{"formula": "rock-salt RbCl", "sg": "Fm-3m", "measured": "Debye temperature 165 K (calorimetric, low-temperature limit)", "xc": "HSE06+D3", "characteristic Debye temperature Θ [K]": 177}
{"formula": "PdIn", "sg": "Pm-3m", "xc": "B3LYP", "characteristic Debye temperature Θ [K]": 186}
{"formula": "SmPd₂Al₃", "sg": "P6/mmm, #191", "xc": "r2SCAN", "characteristic Debye temperature Θ [K]": 391}
{"formula": "NaAlGe", "sg": "P4/nmm, #129", "xc": "B3LYP", "characteristic Debye temperature Θ [K]": 297}
{"formula": "EuIn₂As₂", "sg": "P6₃/mmc, #194", "xc": "B3LYP", "characteristic Debye temperature Θ [K]": 240}
{"formula": "rock salt vanadium monoxide", "sg": "Fm3̄m, #225", "measured": "Debye temperature 614 K", "xc": "HSE06", "characteristic Debye temperature Θ [K]": 663}
{"formula": "normal spinel magnesium aluminate", "measured": "Debye temperature 884 K (spinel, from elastic constants)", "xc": "PBE0", "characteristic Debye temperature Θ [K]": 857}
{"formula": "YAuGe", "sg": "P63mc", "measured": "Debye temperature 289 K (calorimetric, T^3 term of the low-temperature specific heat)", "xc": "r2SCAN0", "characteristic Debye temperature Θ [K]": 302}
{"formula": "hexagonal tungsten carbide", "measured": "Debye temperature 617 K (from elastic constants, per gram-atom basis, average or preferred value)", "xc": "HSEsol", "characteristic Debye temperature Θ [K]": 688}
{"formula": "α-CsCl", "sg": "Pm-3m", "measured": "Debye temperature 159 K (from elastic constants)", "xc": "HSE06", "characteristic Debye temperature Θ [K]": 148}
{"formula": "EuAuSb", "sg": "P6₃/mmc, #194", "xc": "PBE0", "characteristic Debye temperature Θ [K]": 205}
{"formula": "hexagonal palladium silicide", "measured": "Debye temperature 337 K (calorimetric, low-temperature specific heat)", "xc": "HSE06", "characteristic Debye temperature Θ [K]": 336}
{"formula": "rhombohedral Bi2Se3", "sg": "R-3m", "measured": "Debye temperature 180 K", "xc": "r2SCANh", "characteristic Debye temperature Θ [K]": 150}
{"formula": "CsH2PO4", "sg": "P21/m", "xc": "r2SCAN0", "characteristic Debye temperature Θ [K]": 250}
{"formula": "rhombohedral bismuth", "measured": "Debye temperature 120 K (rhombohedral, calorimetric)", "xc": "r2SCANh", "characteristic Debye temperature Θ [K]": 124}
{"formula": "L12 HfRh₃", "measured": "Debye temperature 400 K (calorimetric, annealed 3 h at 1700 C)", "xc": "B3LYP", "characteristic Debye temperature Θ [K]": 401}